Simulation summary

Q: What does DFT (r2SCAN) give for cubic Mg₂RhIr [No. 225]?
A: The atomic volume is 14.8 Å³/atom.

Q: What does DFT (r2SCAN) give for tetragonal Y₂ZrIr₄Ge₃ [No. 115]?
A: The atomic volume is 18.5 Å³/atom.

Task: estimate the r2SCAN+rVV10 result for monoclinic C₁₄H₁₈N₄ [No. 7].
Answer: atomic volume 8.5 Å³/atom

Q: What does r2SCAN+rVV10 give for monoclinic La₅U₂S₁₂ [No. 12]?
A: The atomic volume is 27.5 Å³/atom.

Q: What does DFT (r2SCAN) give for rhombohedral Na₄LaCe₃S₈ [No. 166]?
A: The atomic volume is 25.1 Å³/atom.

Q: What does DFT (r2SCAN) give for trigonal Ca₂PdIn₆ [No. 164]?
A: The atomic volume is 24.9 Å³/atom.

Q: What does DFT (r2SCAN) give for orthorhombic Mg₆Pb₂Ge [No. 71]?
A: The atomic volume is 24.8 Å³/atom.

Q: What does r2SCAN+rVV10 give for monoclinic Na₂La₂PaSe₆ [No. 12]?
A: The atomic volume is 29.8 Å³/atom.

Task: estimate the r2SCAN+U result for Li2CoF5 [C2/c].
Answer: atomic volume 10.2 Å³/atom

Task: estimate the r2SCAN+rVV10 result for orthorhombic CsLiThTe₃ [No. 63].
Answer: atomic volume 37.2 Å³/atom

Task: estimate the DFT (r2SCAN) result for orthorhombic GdLuS₃ [No. 63].
Answer: atomic volume 22.3 Å³/atom

Task: estimate the r2SCAN+rVV10 result for monoclinic K₂NaZn₂H₅C₄O₁₄ [No. 14].
Answer: atomic volume 10.3 Å³/atom
In experiments on it, the volume is 10.71 Å³/atom (diffraction).

Q: What does DFT (r2SCAN) give for hexagonal TiFe₆Si₆ [No. 191]?
A: The atomic volume is 12.2 Å³/atom.

Q: What does r2SCAN+U give for FeV3(PO4)6 [R3]?
A: The atomic volume is 12.6 Å³/atom.

Task: estimate the DFT (r2SCAN) result for tetragonal Mg₄Zn₃ [No. 139].
Answer: atomic volume 18.4 Å³/atom

Q: What does r2SCAN+rVV10 give for monoclinic Ag₂MgP₂S₆ [No. 15]?
A: The atomic volume is 20.8 Å³/atom.

Task: estimate the DFT (r2SCAN) result for HfVPd6 [P4/mmm].
Answer: atomic volume 15.2 Å³/atom

Q: What does r2SCAN+U give for tetragonal CoPtTeO₆ [No. 102]?
A: The atomic volume is 10.9 Å³/atom.

Q: What does r2SCAN+rVV10 give for LiTl2RhBr6 [P-3m1]?
A: The atomic volume is 27.8 Å³/atom.

Task: estimate the DFT (r2SCAN) result for Pd15AuBi4 [P4/mmm].
Answer: atomic volume 16.9 Å³/atom

Task: estimate the DFT (r2SCAN) result for monoclinic YZrAu [No. 11].
Answer: atomic volume 24.0 Å³/atom

Q: What does r2SCAN+rVV10 give for Sr3La3ScTe8 [R-3m]?
A: The atomic volume is 36.4 Å³/atom.

Q: What does DFT (r2SCAN) give for tetragonal Au₈In [No. 139]?
A: The atomic volume is 17.9 Å³/atom.

Task: estimate the DFT (r2SCAN) result for VNi3Zn2 [P4/mmm].
Answer: atomic volume 11.6 Å³/atom